First-principles data

| formula | space group | method | magnetic moment [μ_B/atom] | measured |
|---|---|---|---|---|
| Ag1 Cl6 Pu1 Tl1 | P$\bar{3}$1c | r2SCAN+U | 0.00 | - |
| Bi2 I1 O4 Yb1 | P4/mmm | r2SCAN | 0.00 | saturation moment per atom = 0.225 μB (tetragonal P4/mmm, powder, in a saturating field, 0.4 K, isothermal magnetization up to 70 kOe) |